* SnSi3C2Ge2 (Cm, monoclinic), uniaxially strained by -2% along [001]: PBEsol computed electronic band gap 0.00 eV
* aluminium antimonide (AlSb) (F-43m, cubic): PBEsol0 computed electronic band gap 2.29 eV [experimental value: band gap = 1.63 eV (zincblende)]
* Zr2RhAuSn2 (R3m): PW91 computed electronic band gap 0.93 eV
* PbHfO2S (Pmm2, orthorhombic): PBEsol computed electronic band gap 1.33 eV
* BaCaTi2O6 (barium calcium titanium oxide) (P4/mmm, tetragonal), uniaxially strained by +1% along [110]: r2SCAN computed electronic band gap 2.21 eV
* 2H-WSSe (P6_3mc, hexagonal), biaxial ε∥ = +2%, (0001) plane: rev-vdW-DF2 computed electronic band gap 0.85 eV [experimental value: WSSe (P3m1): optical gap = 1.84 eV (film, 1 layer, photoluminescence band centre)]
* Ge3Si (P3m1, trigonal), uniaxially strained by -1.5% along [0001]: LDA (remark: doubtful: so small a gap may close between the k-points) computed electronic band gap 0.06 eV
* InAlSb2 (indium aluminum antimonide) (P-4m2, tetragonal), at a pressure of 4 GPa: PBE computed electronic band gap 0.76 eV
* CdZnS2 (cadmium zinc sulfide) (R3m, rhombohedral): GLLB-SC computed electronic band gap 2.66 eV
* indium(II) sulfide (InS) (P6_3/mmc, hexagonal): PBE+D3(BJ) computed electronic band gap 0.81 eV [experimental value: InS (orthorhombic, Pnnm): band gap = 1.9 eV]
* Cs2Tl2Br3Cl3 (Fmm2, orthorhombic), uniaxially strained by -0.8% along [010]: r²SCAN0 computed electronic band gap 2.05 eV
* Ga3Al5As8 (gallium aluminum arsenide) (P3m1, trigonal), +2.4% (11-20) biaxial strain, out-of-plane dimension fixed: rSCAN computed electronic band gap 1.07 eV